GW (G₀W₀@r2SCAN) gives α-Li2O a calculated maximum gap around the Fermi energy of 7.450 eV and a calculated electronic gap between occupied and empty levels of 7.450 eV. Experiment gives it a band gap of 8.0 eV. RS-DDH predicts that a Pt_{Nb} center in cubic Ca2Nb2O7 in Fd-3m, #227 (1 out of 8) has a calculated maximum gap around the Fermi energy of 2.586 eV, a calculated electronic gap between occupied and empty levels of 0.064 eV, a total spin moment per cell of 1 Bohr magnetons and a highest spin moment of any atom of 0.207 Bohr magnetons. Experiment gives undoped Ca2Nb2O7 (phase not stated) a band gap of 4.3 eV (powder). LDA predicts that a neutral Pb interstitial in Pb2HfTiO6 in Cm (30-atom cell) (remark: doubtful: the cell, or its vacuum, may be too small for this result) has a calculated maximum gap around the Fermi energy of 0.988 eV and a calculated electronic gap between occupied and empty levels of 0.000 eV. GW (G₀W₀@HSE06) gives substitutional potassium on the rubidium site (4-fold site) in orthorhombic Rb2PdO2 in Cmc21 (1 out of 12) a calculated maximum gap around the Fermi energy of 3.881 eV and a calculated electronic gap between occupied and empty levels of 3.881 eV. HSE06 predicts that Ni substituting for Cu in Cu2ZnSiS4 in Pmn21 (1 in 8) has a calculated maximum gap around the Fermi energy of 2.480 eV, a calculated electronic gap between occupied and empty levels of 2.480 eV, a total spin moment per cell of 1 Bohr magnetons and a highest spin moment of any atom of 0.941 Bohr magnetons. Experiment gives undoped Cu2ZnSiS4 (orthorhombic, wurtzite-derived, Pmn21) a band gap of 3.25 eV. HSE06 gives a Mo_{Zn} center in ZnTe (1 out of 16) a calculated maximum gap around the Fermi energy of 1.494 eV and a calculated electronic gap between occupied and empty levels of 1.494 eV. As measured, undoped ZnTe (F-43m) has a band gap of 2.2 eV (approximate). HSE06 predicts that a Pt_{Ni} center in hexagonal BaNiO3 in P63mc, #186 (1 out of 6) has a calculated maximum gap around the Fermi energy of 3.023 eV and a calculated electronic gap between occupied and empty levels of 3.023 eV. HISS gives a Na_{Ge} center in α-quartz GeO2 (1 out of 9) a calculated maximum gap around the Fermi energy of 4.208 eV, a calculated electronic gap between occupied and empty levels of 4.208 eV, a total spin moment per cell of 1 Bohr magnetons and a highest spin moment of any atom of 0.800 Bohr magnetons. Experiment gives undoped GeO2 (hexagonal, quartz type, P3121) a band gap of 6.6 eV. DD-r2SCANH predicts that an Ir_{Al} center in CaTi2O4-type MgAl2O4 (1 out of 12) has a calculated maximum gap around the Fermi energy of 6.828 eV and a calculated electronic gap between occupied and empty levels of 6.828 eV. GW (G₀W₀@r2SCAN) gives a Cl_{Br} center in orthorhombic NbBr2I2 in Immm, #71 (1 out of 12) a calculated maximum gap around the Fermi energy of 1.749 eV and a calculated electronic gap between occupied and empty levels of 1.749 eV. HSE06 predicts that a V_{P}^{×} center (next to 4 B) in monoclinic AlB2P2As in P21, #4 (simulation box of 48 atoms) has a calculated maximum gap around the Fermi energy of 0.237 eV, a calculated electronic gap between occupied and empty levels of 0.237 eV, a total spin moment per cell of 1 Bohr magnetons and a highest spin moment of any atom of 0.320 Bohr magnetons. DD-RSH-CAM gives orthorhombic InAl3As4 in Pmm2, #25 a calculated maximum gap around the Fermi energy of 2.055 eV and a calculated electronic gap between occupied and empty levels of 2.055 eV.